Simulation summary

Crystal, Symmetry, Case, experimental value, Functional, V/N [Å3/atom]
CsHF, "C2/m, #12", -1.5% uniaxial strain along [100], -, PET-OMAD-S (machine-learned potential), 22.3
ordered Cd0.875Zn0.125S, "P3m1, #156", -, -, SG4, 24.1
Zn2PdZr3, "P4/mmm, #123", -, -, DFT (PBEsol), 17.9
GaPSSe3, P1, -, -, DFT (r2SCAN), 25.8
In2AgAsSe2, "I-4m2, #119", -, -, DFT (r2SCAN), 28.2
AlZn2AgSr, "Imm2, #44", -, -, DFT-LDA, 19.8
Zr2SSeTe2, "Pm, #6", -, -, r2SCAN+rVV10, 27.7
NaCl-type GaN, -, -3% biaxial strain in the (111) plane, unstrained GaN (P63mc): volume = 11.52 Å³/atom (diffraction), MS2, 9.1
NbHfAlO6, "P-31c, #163", -, -, DFT (PBEsol), 10.8
AgAu, "P4/nmm, #129", -, -, PET-MAD-S 1.6 (machine-learned potential), 17.6
IrSrGe3, "Fmm2, #42", -, -, DFT (r2SCAN), 20.2
Cd2MgTe3, "Cmc21, #36", -, -, MACE-MPA-0 (machine-learned potential), 36.2